Crystal & Space group & System & Theory & Result & expt. \\
\hline
ordered SnSe$_{0.75}$Te$_{0.25}$ & R-3m, No. 166 & -0.75% biaxial strain in the (0001) plane & PBEsol & a-axis length 4.237 Å; lattice constant c 41.96 Å; calculated density 6.410 g/cc; ⟨d$_{NN}$⟩ 2.990 Å; min. Se–1NN distance 2.972 Å; longest Se–neighbour distance in the first coordination sphere 2.976 Å & - \\
CuAgB2S2Se2 & C2 & -1.6% biaxial strain in the (010) plane & r2SCAN & a-axis length 7.453 Å; lattice constant b 9.345 Å; lattice constant c 5.142 Å; calculated density 5.273 g/cc; ⟨d$_{NN}$⟩ 2.090 Å; min. B–1NN distance 1.933 Å & - \\
ZnNa$_{2}$SiS$_{2}$Se$_{2}$ & Fmm2, No. 42 & +2.4% biaxial strain in the (010) plane & r2SCAN & a-axis length 7.720 Å; lattice constant b 7.675 Å; lattice constant c 13.57 Å; calculated density 2.987 g/cc; ⟨d$_{NN}$⟩ 2.380 Å; min. Si–1NN distance 2.158 Å & - \\
SnTa & I4/mmm, No. 139 & - & r2SCAN & a-axis length 3.447 Å; lattice constant c 15.09 Å; calculated density 11.10 g/cc; ⟨d$_{NN}$⟩ 2.863 Å; mean interatomic distance between tantalum and its 13 nearest neighbouring atoms 3.063 Å & - \\
ScZn$_{2}$LiSe$_{4}$ & I-42m, No. 121 & - & r2SCAN & a-axis length 5.749 Å; lattice constant c 11.77 Å; calculated density 4.255 g/cc; ⟨d$_{NN}$⟩ 2.490 Å; min. Li–1NN distance 2.530 Å; longest Li–neighbour distance in the first coordination sphere 2.530 Å & - \\
CdCu$_{2}$GeS$_{2}$Se$_{2}$ & Fmm2, No. 42 & - & r2SCAN & a-axis length 7.947 Å; lattice constant b 7.973 Å; lattice constant c 10.79 Å; calculated density 5.189 g/cc; ⟨d$_{NN}$⟩ 2.342 Å & - \\
trigonal barium silicide & - & - & r2SCAN & a-axis length 4.057 Å; lattice constant c 5.380 Å; calculated density 4.190 g/cc; ⟨d$_{NN}$⟩ 2.733 Å; min. Ba–1NN distance 3.313 Å; longest Ba–neighbour distance in the first coordination sphere 3.313 Å & a = 4.065, c = 5.347 Å (polycrystal, powder XRD), density = 4.26 g/cm³ (high-pressure form, EuGe2 type) \\
MnCeGe & P4/nmm, No. 129 & - & PBEsol & a-axis length 4.170 Å; lattice constant c 6.418 Å; calculated density 7.965 g/cc; ⟨d$_{NN}$⟩ 2.563 Å; mean interatomic distance between germanium and its 4 nearest neighbouring atoms 2.432 Å & - \\
ZrLa$_{2}$CaO$_{6}$ & R-3, No. 148 & - & PBEsol & a-axis length 5.955 Å; lattice constant c 14.31 Å; calculated density 5.727 g/cc; ⟨d$_{NN}$⟩ 2.162 Å & - \\
In$_{2}$Au$_{2}$Sb & P-3m1, No. 164 & - & r2SCAN & a-axis length 4.465 Å; lattice constant c 6.982 Å; calculated density 10.27 g/cc; ⟨d$_{NN}$⟩ 2.812 Å; min. Au–1NN distance 2.769 Å; longest Au–neighbour distance in the first coordination sphere 2.981 Å & - \\
AuRb$_{2}$Cl & Cmcm, No. 63 & - & HSE06 & a-axis length 4.783 Å; lattice constant b 26.32 Å; lattice constant c 4.832 Å; calculated density 4.405 g/cc; ⟨d$_{NN}$⟩ 3.199 Å; min. Au–1NN distance 3.009 Å & - \\
Mg$_{2}$CaSb$_{2}$ & P-3m1, No. 164 & +1% biaxial strain in the (0001) plane & PBEsol & a-axis length 4.689 Å; lattice constant c 7.414 Å; calculated density 3.907 g/cc; ⟨d$_{NN}$⟩ 2.939 Å; min. Sb–1NN distance 2.862 Å; longest Sb–neighbour distance in the first coordination sphere 3.245 Å & unstrained Mg2CaSb2 (Al2CaSi2 type, P-3m1): density = 3.95 g/cm³ (direct density measurement); unstrained Mg2CaSb2 (P-3m1): a = 4.649, c = 7.561 Å (polycrystal, powder X-ray diffraction) \\